Task: estimate the PET-OMat-S (machine-learned potential) result for CNTiV (No. 160).
Answer: volume per atom 9.4 Å3/atom

Task: estimate the PBE+U result for AsCo3O7 (No. 160).
Answer: maximum atom-resolved spin moment 2.980 μB

Q: What does MACE-MPA-0 (machine-learned potential) give for GeSi3 (Cm)?
A: The volume per atom is 21.1 Å3/atom.

Task: estimate the PBEsol result for Cs2I6InLi (No. 123).
Answer: mass per unit volume 4.656 g/cm³, mean nearest-neighbor separation 3.097 Å, a-axis lattice constant 5.893 Å, lattice constant c 11.80 Å and average nearest-neighbor distance at the 6-coordinate In site 2.900 Å

Task: estimate the LDA result for Ge2O8SnZr (No. 25).
Answer: average electron effective mass 0.22 m0

Q: What does LDA+U give for ferroelectric lithium niobate (No. 161)?
A: The hole effective mass mh* harmonically averaged over directions is 1.833 m0.

Q: What does WC give for C2Ge4Si5Sn (No. 6) (remark: doubtful)?
A: The density of states within about 0.4 eV of the Fermi energy is 0.211 states/eV per atom.

Q: What does PBEsol give for Pb3Sn2O7 (I4/mmm) (at 15 GPa)?
A: The ΔV/V0 is -8.348 %.

Task: estimate the PBE result for MnW3 (No. 166).
Answer: formation energy per atom 0.10 eV atom⁻¹

Task: estimate the PET-OMat-S (machine-learned potential) result for CoMnNi3Pd3 (No. 115) (biaxially strained by +1% in the (001) plane).
Answer: volume per atom 13.1 Å3/atom

Task: estimate the revPBE result for a 2D slab of ordered TiS1.5Se0.5 (εxx = +2%, other strain components zero, x ∥ shortest lattice vector).
Answer: ionisation energy 6.25 eV

Q: What does PBEsol give for O5SiW (No. 6) (biaxially strained by +1.5% in the (001) plane, cell otherwise fixed)?
A: The mean nearest-neighbor separation is 1.743 Å, the smallest first-neighbour distance of oxygen is 1.663 Å and the longest O–X distance (X = first-shell neighbor) is 1.891 Å.

Q: What does HSE06 give for vacancy-ordered double perovskite Cs2WCl6 (Fm-3m)?
A: The theoretical VBM–CBM gap is 0.00 eV.

Task: estimate the r²SCAN+D3(BJ) result for TeI (Aea2).
Answer: theoretical minimum direct band gap 1.345 eV
Experimentally, TeI (α, P-1) has an optical gap of 1.32 eV (single crystal, 300 K, allowed transition, optical absorption).

Task: estimate the PBE result for MnNb2Si6 (No. 21) (biaxially strained by +1% in the (001) plane).
Answer: a-axis lattice constant 4.678 Å, cell length b 8.301 Å, lattice constant c 6.506 Å, mass per unit volume 5.380 g/cm³, mean nearest-neighbor separation 2.522 Å and smallest first-neighbour distance of niobium 2.560 Å

Task: estimate the HSE03 result for O8Si2SnTi (No. 115).
Answer: theoretical minimum direct band gap 5.151 eV

Q: What does PET-OMAD-S (machine-learned potential) give for Li6O4Zn (No. 137) (biaxially strained by +1.5% in the (001) plane, cell otherwise fixed) (remark: without LO-TO splitting)?
A: The highest Γ-point phonon frequency is 667 cm^-1.

Q: What does WC give for a sheet of Bi2Te2Se (+3% biaxial strain in its plane)?
A: The theoretical VBM–CBM gap is 0.60 eV.

Q: What does GLLB-SC give for ordered Mg0.5Cd0.5Te (No. 160) (biaxially strained by -0.75% in the (0001) plane)?
A: The theoretical VBM–CBM gap is 2.43 eV.

Task: estimate the LDA result for Ag2CuSn (P21/m) (-2.4% biaxial strain in the (001) plane) (remark: doubtful: the k-mesh, or the interpolation on it, may be too coarse).
Answer: density of states within about 0.2 eV of the Fermi energy 0.261 states/eV per atom

Q: What does PBE give for BiFe3Ga (No. 166)?
A: The magnetic moment is 1.27 μB/atom.

Task: estimate the PBE result for zeta-niobium pentoxide.
Answer: hole effective mass mh* harmonically averaged over directions 4.247 m0

Task: estimate the MEAM (force field) result for Co3Fe (C2/m) (-1.2% biaxial strain in the (001) plane).
Answer: strain energy 2.756 meV atom⁻¹ and mean in-plane stress (negative in compression) -3.244 GPa

Q: What does SevenNet-0 (machine-learned potential) give for CuO2Rh (No. 166) (at p = 6 GPa) (remark: doubtful: it relaxed to a cell whose proportions differ from the given one's by over 8%)?
A: The volume per atom is 11.3 Å3/atom.
In experiments on CuO2Rh (R-3m) at ambient pressure, the volume is 11.71 Å³/atom (diffraction).